First-principles data

AuAlCl4 [C2/m, #12]
functional: PBE+D3(BJ)
orientationally averaged effective hole mass (harmonic average): 2.772 mₑ

K2AgF4 [C2/m]
functional: r2SCAN+D3(BJ)
energy relative to the Cmmm phase: -86.18 meV atom⁻¹

Zn2HgSn [Cm]
functional: MACE-MPA-0 (machine-learned potential)
bulk modulus K: 44 GPa

Sc2Ge2Te5 [P-3m1, #164], under an applied pressure of 2 GPa
functional: rev-vdW-DF2
V/N: 27.2 Å³/atom

CdZrO2Br2 [P4mm, #99], under an applied pressure of 4 GPa
functional: DFT (LDA)
electron effective mass: 0.34 mₑ

NaNCO [R3m, #160], uniaxial strain ε = +2.4% along [0001]
functional: DFT (LDA)
minimum optical phonon frequency ω_min at the Γ point (imaginary modes negative): 124.7 cm^-1
average high-frequency dielectric constant: 2.292
n_avg (long-wavelength limit, mean over directions): 1.514
refractive index difference n_e − n_o: 0.263
lab value: unstrained NaNCO (F5_1 type, R3m): refractive index 1.627 (at 589 nm, along c)

RbHgF3 [Pm-3m, #221], biaxial ε_∥ = +3%, (001) plane
functional: DFT-PBE
remark: doubtful
strain-induced change in total energy: 8.149 meV atom⁻¹

antimony sulfide [R-3m, #166]
functional: DFT (LDA)
V/N: 22.7 Å³/atom
lab value: Sb2S3 (Pnma): volume 24.25 Å³/atom (diffraction)

Pt3Cd3Ga2 [Pmm2, #25], uniaxial strain ε = +0.8% along [001]
functional: DFT-PBE
calculated E_gap: 0.00 eV

RuMoN2 [R-3m, #166], under an applied pressure of 6 GPa
functional: DFT-r2SCAN
density of states N(E) averaged over approximately E_F ± 0.2 eV: 0.707 states/eV per atom
Fermi velocity averaged over the Fermi surface: 4.529 10⁵ m/s

Zr4CN [P2/c]
functional: DFT-PBE
volumetric mass density: 6.379 g/cc
avg. NN distance r_NN: 2.265 angstrom
unit-cell edge length a: 5.823 angstrom
lattice constant b: 6.491 angstrom
lattice constant c: 5.823 angstrom
∠(a, c) of the conventional cell: 112.3 deg

graphite (carbon) [P63/mmc, #194], biaxial ε_∥ = -0.5%, (0001) plane
functional: GFN1-xTB (tight binding)
minimum optical phonon frequency ω_min at the Γ point (imaginary modes negative): 20.91 cm^-1

perovskite barium stannate
functional: GW (G₀W₀@LDA)
calculated lowest direct bandgap: 2.911 eV
lab value: smallest direct gap 3.57 eV (cubic perovskite, single crystal, 300 K, STEM-EELS)

Ag2Ga [P-62m]
functional: DFT-PBEsol
remark: doubtful
density of states N(E) averaged over approximately E_F ± 0.2 eV: 0.280 states/eV per atom

InGa3O6 [Cm, #8], biaxial ε_∥ = +3%, (001) plane
functional: SevenNet-0 (machine-learned potential)
V/N: 12.4 Å³/atom

HfGe [P-3m1, #164]
functional: DFT-PBE
minimum optical phonon frequency ω_min at the Γ point (imaginary modes negative): 86.22 cm^-1

Sn2GeSi3N8 [Pm, #6], biaxial ε_∥ = -3%, (001) plane
functional: DFT-PBEsol
unit-cell edge length a: 7.747 angstrom
lattice constant b: 3.000 angstrom
lattice constant c: 8.076 angstrom
volumetric mass density: 4.999 g/cc
avg. NN distance r_NN: 1.781 angstrom
distance from tin to the closest atom in its first coordination shell: 1.958 angstrom

YLuV2O8 [I-4m2, #119], biaxial ε_∥ = +1%, (001) plane
functional: DFT-PBE
strain-induced change in total energy: 1.686 meV atom⁻¹
avg. in-plane stress (+ = tension): 2.212 GPa

Hf6C5 [C2/m, #12], cell parameters taken from Nb6C5
functional: DFT (LDA)
avg. NN distance r_NN: 2.167 angstrom
mean distance d_avg of the 5 nearest atoms from the Hf site: 2.203 angstrom

VNbO5 [Pm, #6]
functional: DFT-PBEsol
calculated lowest direct bandgap: 1.412 eV

Fe4Co3Pd [P4/mmm], P4/mmm order with 33% unlike pairs
functional: MACE-MPA-0 (machine-learned potential)
energy relative to the Im-3m ordering: -27.71 meV atom⁻¹

dizirconium silicide [I4/mcm, #140]
functional: PET-MAD-S 1.6 (machine-learned potential)
V/N: 19.6 Å³/atom
lab value: volume 19.39 Å³/atom (diffraction)

Nb3CS2 [P-3m1, #164], under an applied pressure of 9 GPa
functional: LAK
density of states N(E) averaged over approximately E_F ± 0.4 eV: 0.595 states/eV per atom

CoRhAl2 [Imm2, #44], cell parameters taken from CoNiAl2
functional: DFT-PBE
avg. NN distance r_NN: 2.447 angstrom
mean radius of the first coordination shell around the rhodium site: 2.587 angstrom